Crystal, Space group, Case, Functional, Result, experimental value
Ag3PSe4 (100) surface, Pmn21, 11.8 Å thick layer, HSE06, theoretical Eg (direct) 2.116 eV, -
Cs3H2F, I4/mmm, -, HSEsol, theoretical Eg (direct) 3.484 eV, -
Al2GaN3, Cc, -, r²SCAN+rVV10+SOC, theoretical Eg (direct) 3.838 eV, "Al2GaN3 (alloy, P63mc): band gap = 4.87 eV (film, optical transmittance and reflectance)"
NaCl-type strontium sulfide, -, -, revTPSS, theoretical Eg (direct) 3.010 eV, "smallest direct gap = 4.83 eV (NaCl type, single crystal, 2 K, direct gap at X point)"
TcKRb2O4 (100) surface, I-4, 15.8 Å thick layer, GGA-PBEsol, theoretical Eg (direct) 0.359 eV, -
Zn2SrAs2, -, "(100)-oriented film, around 8 Å in thickness, indices relative to the ordered structure's axes, outermost As exchanged for P", r²SCAN, theoretical Eg (direct) 0.325 eV, -
perovskite cadmium metastannate, -, -, HSE06, theoretical Eg (direct) 2.610 eV, band gap = 3.0 eV (powder)
CuSbS (010) surface, Pnma, 5.9 Å thick layer, HSE06, theoretical Eg (direct) 1.315 eV, -
barium titanate (BaTiO3), C2/c, -, optPBE-vdW, theoretical Eg (direct) 4.226 eV, "BaTiO3 (tetragonal, P4mm): smallest direct gap = 3.05 eV (single crystal, 298 K, from k^2 extrapolation, optical absorption edge)"
IrAsTe, Pca21, -, HISS+SOC, theoretical Eg (direct) 2.092 eV, -
InCuSrSe3 (001) surface, P21/m, 17.0 Å thick layer, HSE12, theoretical Eg (direct) 1.356 eV, -
GaAl2AsSb2, I-4m2, "(100) surface, 4.2 Å film", HSE06, theoretical Eg (direct) 1.901 eV, -
Sc2YN3 (001) surface, P4/nmm, 13.8 Å thick layer, r²SCAN, theoretical Eg (direct) 0.445 eV, -
Sn2Ge3SeTe4 (11-20) surface, R3m, 4.3 Å thick layer, GGA-PBEsol, theoretical Eg (direct) 0.575 eV, -
KScSe2, -, "(11-20) film, about 14 Å thick (on the ordered crystal's own axes)", HSE06, theoretical Eg (direct) 2.411 eV, -
Ga5As4Sb, I-4m2, "(100) surface, 8.1 Å film", HSE06, theoretical Eg (direct) 1.401 eV, -
NaCsTe (100) surface, P4/nmm, 5.2 Å thick layer, LDA, theoretical Eg (direct) 1.694 eV, -
Al2InAsSb2, Imm2, -, HISS, theoretical Eg (direct) 1.829 eV; hole effective mass (harmonic mean over directions) 0.192 m₀, -
lead hafnate (PbHfO3), R-3, "(11-20) slab, 11.3 Å thick layer", HSE12s, theoretical Eg (direct) 4.577 eV, "bulk PbHfO3 (perovskite, Pbam): band gap = 3.4 eV (optical measurement)"
Pb4GeTe5 (100) surface, I4, 15.0 Å thick layer, vdW-DF2, theoretical Eg (direct) 1.043 eV, -
InSiS3, P-31m, "two-dimensional structure, 2-layer stack", HSE06+D3, theoretical Eg (direct) 2.927 eV, -
HgCd4S3Te2, Cm, -, HSE06, theoretical Eg (direct) 0.965 eV, -
Be2H3BO5, P1, -, r²SCAN+rVV10, theoretical Eg (direct) 6.277 eV, -
SnGe4Se4Te, R3m, -, HSE06, theoretical Eg (direct) 0.694 eV, -